First-principles data

We ran HSE on AuBiTe in C2/c and found that its average volume per atom is 29.5 Å³/atom.
We ran GGA-PBEsol on cubic Ni8N in Fm-3m, no. 225 ((001)-layered antiferromagnetic order) and found that its average volume per atom is 10.0 Å³/atom.
We ran r²SCAN on trigonal VCrMo2C2N2 in P-3m1, no. 164 and found that its average volume per atom is 9.4 Å³/atom.
When monoclinic YAl2BN4 in P2/m, no. 10 is calculated with GGA-PBEsol, the average volume per atom is 9.6 Å³/atom.
We ran r²SCAN on rhombohedral MgB2GeO6 in R-3, no. 148 and found that its average volume per atom is 8.7 Å³/atom.
When BaLaSe2F in P4/nmm is calculated with PET-MAD-S 1.6+D3(BJ) (machine-learned potential), the average volume per atom is 27.9 Å³/atom.
When 2H-YCuO2 is calculated with r²SCAN, the average volume per atom is 15.3 Å³/atom.
When tetragonal V2B in I4/mcm, no. 140 (20 GPa) is calculated with GGA-PBEsol, the average volume per atom is 9.6 Å³/atom.
When trigonal Cr2PdTe6 in P-31m, no. 162 (+0.5% [11-20] uniaxial strain) is calculated with r2SCAN+rVV10, the average volume per atom is 26.0 Å³/atom.
Experimentally, Ag (Fm-3m) has a volume of 17.05 Å³/atom (293 K, diffraction). We ran WC on Ag in Fm-3m and found that its average volume per atom is 16.8 Å³/atom.
We ran r²SCAN on ScAl4N5 in Imm2 and found that its average volume per atom is 11.2 Å³/atom.
When trigonal CaCePd2As2 in P-3m1, no. 164 is calculated with MACE-MPA-0 (machine-learned potential), the average volume per atom is 21.2 Å³/atom.